[r2SCAN] Li2CoGeS4 in Pc: computed min. direct gap = 1.63 eV
[r2SCANh] SrTi(BO3)2 in R-3: computed min. direct gap = 4.61 eV, calculated density = 3.76 g cm⁻³, decomposition energy (negative if stable) = 10 meV atom⁻¹
[r2SCAN, from the elastic constants] UAsSe in P4/nmm: vL (polycrystal) = 4.02 km/s, polycrystalline transverse sound velocity = 2.34 km/s, Debye characteristic temperature from elastic data = 270 K
[GW (G0W0@r2SCAN)] RbLaS2 in R-3m, start: r²SCAN: computed energy gap = 4.1 eV; vs expt.: RbLaS2 (R-3m): optical gap = 3.84 eV (at room temperature, from photoluminescence excitation spectra, on an Eu-doped single crystal)
[PBE] chromium(III) chloride (CrCl3) in Pm-3m: heat of formation = -0.9 eV/atom; vs expt.: CrCl3 (phase not stated): formation enthalpy = -556.5 kJ/mol (298 K)
[PBE] Hf2SnS5 in P3m1: net magnetization = 0.0 μ_B/atom
[r2SCAN] Tl3TaSe6 in C2: net magnetization = 0.0 μ_B/atom
[HSE06+D3] Hg4CdO5 in C2: computed min. direct gap = 2.42 eV, calculated density = 10.67 g cm⁻³, decomposition energy (negative if stable) = 12 meV atom⁻¹
[PBE] Zr5Ge3C in P63/mcm: heat of formation = -0.9 eV/atom
[r2SCAN+rVV10] zirconium trichloride (ZrCl3) in P-1: heat of formation = -2.1 eV/atom; vs expt.: ZrCl3 (phase not stated): formation enthalpy = -171 kcal/mol (298 K)
[HSE06] K2NbS3 in C2/m: computed energy gap = 1.9 eV
[HSE06 with spin-orbit coupling] MgIn2S4 in P3m1: minimum direct gap minus fundamental gap from HSE06 with spin-orbit coupling = 0.14 eV, SOC-induced band gap narrowing (HSE06) = 0.00 eV
[PBE] Nb5C4S in R-3m: mean atomic volume = 13 A^3/atom
[r2SCAN+U+rVV10] Mn3TeCl4 in P3m1: computed energy gap = 1.7 eV
[r2SCAN] V2SiC in P6_3/mmc: B0 = 220 GPa
[r2SCAN] Y6Fe14Co8Al in Fm-3m: maximum atomic magnetic moment μ_max = 2.80 μB, net magnetization = 1.21 T, magnitude of the spin polarization at the Fermi level = 27 %, ferromagnetic stabilization energy relative to the lowest competing magnetic order = 121 meV per magnetic atom
[r2SCAN] Mg2ScCr3O8 in C2: current spin polarization P (maximized over direction) = 0.0 %, maximum altermagnetic spin splitting = 0.00 eV, mean altermagnetic spin-splitting energy ⟨ΔE⟩ = 0.000 eV, stabilization energy of the best altermagnetic state over the best non-altermagnetic state = -1.5 meV per magnetic atom
[r2SCAN] YMnRuO6 in P-31c: computed min. direct gap = 1.45 eV
[r2SCAN+rVV10] MgFeGe in P4/nmm: maximum atomic magnetic moment μ_max = 2.68 μB, net magnetization = 0.61 T, magnitude of the spin polarization at the Fermi level = 8 %, ferromagnetic stabilization energy relative to the lowest competing magnetic order = 7 meV per magnetic atom
[HSEsol] LaInSe2 in Amm2: mean atomic volume = 26 A^3/atom
[HSE06] ThTiGeO6 in P312: net magnetization = 0.0 μ_B/atom
[r2SCAN0] RbTl2AlF6 in Fm-3m: computed energy gap = 6.9 eV
[r2SCAN] ScAl(BO3)2 in R-3: net magnetization = 0.0 μ_B/atom
[r2SCAN] LaNb2O6 in Pmma: calculated density = 5.60 g cm⁻³, decomposition energy (negative if stable) = 28 meV atom⁻¹, cohesion energy = 6.95 eV/atom, DOS at the Fermi level = 0.32 per eV per atom